Calculated properties

ordered Si0.5Sn0.5(0001) slab [P-6m2], 7.0 Å film, hydrogen-capped by HSE06@PBE → calculated minimum direct energy gap 1.052 eV
alane(11-20) slab [R-3c], 6.7 Å film by PBE0@PBE → calculated minimum direct energy gap 4.358 eV; vs measured: bulk AlH3 (R-3c): optical gap = 3.72 eV (powder, UV-vis diffuse reflectance absorption edge)
TaAlLi4O6(010) slab [Amm2], 10.3 Å film by DFT (PBEsol) → calculated minimum direct energy gap 3.474 eV
ordered Sn0.25Ge0.75(11-20) slab [P3m1], 4.2 Å film, hydrogen-capped by DFT (PBEsol) → calculated minimum direct energy gap 2.725 eV